| Crystal | Symmetry | Case | experiment | Functional | Remark | Result |
|---|---|---|---|---|---|---|
| V2MgF12 | R-3, no. 148 | - | - | r²SCAN+U+rVV10 | - | volume 11.9 Å³ per atom |
| Zn2Zr3Si3 | Pmma, no. 51 | (001) face | - | r²SCAN | on (001), next to Zn | barrier to splitting gaseous H2 in r2SCAN 0.66 eV; transition-state energy for splitting H2 in r2SCAN 0.66 eV; energy of H2's fragments side by side in r2SCAN -0.49 eV |
| RuO4 | C2/c, no. 15 | - | - | r²SCAN+U | - | computed band gap 2.68 eV |
| Bi2Te2S | P-3c1 | - | Bi2Te2S (R-3m): band gap 0.22 eV (polycrystal, from the Seebeck coefficient against temperature) | HSE06 | - | computed band gap 0.96 eV |
| Sn3SiO5 | Cc, no. 9 | - | - | G0W0 with spin-orbit coupling | - | computed band gap 2.77 eV |
| InTl2Pd | Cmce, no. 64 | - | - | r²SCAN | - | energy of formation -0.19 eV per atom |
| ZnGa2SiP4 | I-42m | - | - | HSE06 | - | volume 19.7 Å³ per atom |
| RhInSc6Bi8Sr16O48 | P-1, no. 2 | - | - | r²SCANh | - | net moment 0.00 μB per atom |
| Zn2SiS4 | Pnma, no. 62 | (001) face | - | r²SCAN+rVV10 | - | ionization potential 6.06 eV |
| orthorhombic AgNO3 | - | - | - | r²SCAN+rVV10 | - | shear modulus 10 GPa; Young's modulus 27 GPa |
| HgIn2SiSe4S2 | P-4 | (001) surface | - | r²SCAN+rVV10 | - | semilocal ionisation energy 6.37 eV; semilocal electron affinity 5.30 eV |
| Al3Cu2 | P-3m1, no. 164 | - | - | r²SCAN, from the Fermi surface | - | mean plasma frequency 6.22 eV |